Computed values

LAK gives Sc3InN4 in C2/m a calculated band-gap energy of 1.58 eV.

HSE06 hybrid DFT predicts that clinopyroxene CaFeO6Si2 (ferromagnetic (001) planes stacked antiferromagnetically) has a calculated band-gap energy of 3.71 eV.

GW (G₀W₀@PBE) gives zinc blende Si0.5Ge0.5 a calculated band-gap energy of 1.05 eV. As measured, Si0.5Ge0.5 (alloy, amorphous) has an optical gap of 1.43 eV (film, hydrogenated a-Si,Ge:H, about 50 at.% Ge, magnetron sputtered, Tauc plot).

DFT-LDA gives C5Mo2TaW2 in P3m1, #156 (P3m1 chemical order, 7% hetero-pairs) a calculated band-gap energy of 0.00 eV.

DFT (PBE) predicts that B2HgO6Pb2 in R-3m, #166 has a calculated band-gap energy of 1.45 eV.

DFT (PBEsol) gives CuPb2Se6W in I4/m, #87 a calculated band-gap energy of 0.00 eV.

PBE0@PBE predicts that B5Sb3As2 in Imm2 has a calculated band-gap energy of 1.86 eV.

DFT (PBEsol) predicts that matlockite ClFPb (at 4 GPa) has a calculated band-gap energy of 3.33 eV. As measured, ClFPb (P4/nmm) at ambient pressure has a band gap of 5.2 eV (single crystal, reflection spectroscopy).

DFT (PBEsol) predicts that Ge2PbV in P3m1, #156 (at the lattice parameters of PbSiGe2) has a calculated band-gap energy of 0.00 eV.

TASK gives Hg2SSe in P3m1 a calculated band-gap energy of 0.17 eV.

DFT (PBEsol) gives O5Se2Y2Zr2 in I4/mmm, #139 (at 4 GPa) a calculated band-gap energy of 1.40 eV.

HSE06@PBE predicts that a free-standing 2D crystal of S2Se4Sn3 (+2% in-plane uniaxial strain perpendicular to the shortest lattice vector) has a calculated band-gap energy of 1.66 eV.

PBE+D3(BJ) gives HfS3SeSn in P3m1, #156 a calculated band-gap energy of 0.59 eV.

HSE06 hybrid DFT gives willemite-II silicon nitride a calculated band-gap energy of 5.44 eV. Experimentally, Si3N4 (amorphous) has a band gap of 5.0 eV (approximate value).

WC gives GeSiW in P3212, #153 (+1.5% strain applied along the [0001] axis) a calculated band-gap energy of 0.00 eV.

GW (G₀W₀@PBE) gives CuPt-ordered GaP0.5As0.5 (+2% equibiaxial strain in (0001), other strain components zero) a calculated band-gap energy of 1.47 eV. Measurements on unstrained GaP0.5As0.5 (alloy, F-43m) find a band gap of 2.0 eV (300 K).

r2SCAN meta-GGA predicts that TiPtSi in Pnma (+2.4% biaxial strain in the (100) plane, other dimensions held) has a calculated band-gap energy of 0.00 eV.

PBE+D3(BJ) gives As3I3P2Ti2 in Cm, #8 a calculated band-gap energy of 0.00 eV.

HSE06@PBE gives ordered InSe0.25S0.75 in P-3m1, #164 (P-3m1 chemical order, 0% hetero-pairs) a calculated band-gap energy of 1.44 eV.

rev-vdW-DF2 gives CdPbO2 in P4mm a calculated band-gap energy of 0.40 eV.

RPBE predicts that I2Li4Se2Sr in P4/mmm, #123 (+1% strain applied along the [110] axis) has a calculated band-gap energy of 2.47 eV.

HSE06@PBE gives ordered SnS1.5Se0.5 in P3m1, #156 (at 0.5 GPa) a calculated band-gap energy of 1.23 eV.

HSE06 hybrid DFT gives CdMgO3Zn in P-3m1, #164 a calculated band-gap energy of 2.59 eV.

AM05 gives CaGe6N8 in Imm2 a calculated band-gap energy of 2.94 eV.

DFT (PBE) gives BaGeInNi2 in I4mm, #107 a calculated band-gap energy of 0.00 eV.

PBE0 predicts that ordered Ge0.25Si0.75C in Pmm2, #25 has a calculated band-gap energy of 3.09 eV.

DFT (PBEsol) predicts that Hf2N6VZr3 in C2, #5 (-1.5% strain applied along the [010] axis) has a calculated band-gap energy of 0.00 eV.

SCAN predicts that layered hexagonal aluminum nitride (+2.4% strain applied along the [0001] axis) has a calculated band-gap energy of 3.66 eV. In experiments on unstrained AlN (2H, P63mc), the band gap is 6.2 eV (direct).

DFT (PBE) gives Ba2O6SnZr in P4/mmm, #123 (at the lattice parameters of Ba2TiSnO6) a calculated band-gap energy of 3.71 eV. As measured, unstrained BaZr0.5Sn0.5O3 (alloy, Pm-3m) has a band gap of 4.2 eV (UV-vis diffuse reflectance at room temperature).

DFT-LDA gives PtSbF in P3m1 (at 2 GPa) a calculated band-gap energy of 0.00 eV.

DFT (PBE) gives α-SnSe in Pnma (remark: doubtful: the k-points may have missed a band edge, or a crossing of bands) a calculated band-gap energy of 0.79 eV. Experimentally, it has a band gap of 0.9 eV (Pnma, indirect).

DFT (PBE) gives SnSi3O8 in Imm2 a calculated band-gap energy of 3.03 eV.